DFT-r2SCAN predicts that CaLaMg (I4mm) has a main component V$_{zz}$ of the EFG tensor at Ca of -0.39 ×10²¹ V/m², an EFG asymmetry parameter η at the Ca site of 0.00, a magnitude of C$_{Q}$(Ca) of 0.388 MHz, a highest nuclear quadrupole resonance frequency of calcium of 0.083 MHz, a main component V$_{zz}$ of the EFG tensor at La of -6.57 ×10²¹ V/m² and an EFG asymmetry parameter η at the La site of 0.00.
r2SCAN+U shifted to the HSE06 gap predicts that BaMnMo$_{2}$O$_{8}$ (R$\bar{3}$) has a RI (long-wavelength limit) of 2.04, a high-frequency dielectric constant ε$_{∞}$ of 4.14, a RI at 589 nm of 2.09, a long-wavelength birefringence of 0.058, a birefringence Δn at 589 nm of 0.068 and an Abbe number of 24.
DFT-HSE06 predicts that raspite (O$_{4}$PbW) has a calculated energy gap of 3.93 eV. Experiment gives O4PbW (P21/c) an optical gap of 3.75 eV (6 K, exciton band from reflectance with Kramers-Kronig analysis).
r2SCAN+rVV10 predicts that Cu3NbTe3S (R3m) has a bulk-to-shear modulus ratio of 1.54, a speed of longitudinal sound waves of 3.58 km/s, a S-wave velocity V$_{S}$ of 2.11 km/s, an average sound speed v$_{avg}$ of 2.34 km/s, a characteristic Debye temperature Θ of 240 K and a lower limit of lattice thermal conductivity of 0.52 W m-1 K-1.